Formula  Symmetry  Theory  Volume [Å³ per atom]  experiment
K3Ti2F9  P321, trigonal  r²SCAN+U  15.7  -
PtRh2O4  C2/m, monoclinic  r²SCAN  11.6  -
Cs3NiO4  I-42m, tetragonal  r²SCAN  24.1  -
SrRuP  P2_13, cubic  r²SCAN+rVV10  21.1  -
MnFeAlO4  Imma, orthorhombic  r²SCAN+U  10.3  -
YSc6Rh2  C2/c, monoclinic  GGA-PBE  22.8  -
Cs2HgPb  Cmcm, orthorhombic  r²SCAN  48.0  -
CuBeGeO4  Pccm, orthorhombic  r²SCAN  10.6  -
Tl7V2O10  P3, trigonal  r²SCAN  22.4  -
Cu3(PO4)2  P-1, triclinic  r²SCAN  11.0  volume 10.82 Å³/atom (diffraction)
Hf7Sn3O20  Pc, monoclinic  r²SCANh  11.6  -
Li7Fe9O16  P-1, triclinic  r²SCAN+U  9.3  -
ZrTi5Al3  P-6m2, hexagonal  r²SCAN  17.1  -
PbNi2F6  P-31m  r²SCAN+U  14.2  -
Cu3O4  C2/m  r²SCAN+rVV10  9.8  -
ScTiSb  I4/mmm  GGA-PBE  21.1  -
Sc2NiSi  Amm2  GGA-PBE  17.6  -
Cs4Mo2O7(O2)  P1  r²SCAN+U  22.5  -
Be3SeBr4  I2_12_12_1, orthorhombic  GGA-PBE  27.1  -
Li2SiS3  Pna21  r²SCAN  19.5  -
full-Heusler Fe2TaAl  -  r²SCAN+rVV10  12.5  -
LaAuO3  C2/m, monoclinic  HSE  15.3  LaAuO3 (Pbcm): volume 15.02 Å³/atom (diffraction)
Rb2LiTlF6  Fm-3m, cubic  PBE0  15.7  -
stannite Cu2CdGeSe4  I-42m, tetragonal  r²SCAN+rVV10  22.8  -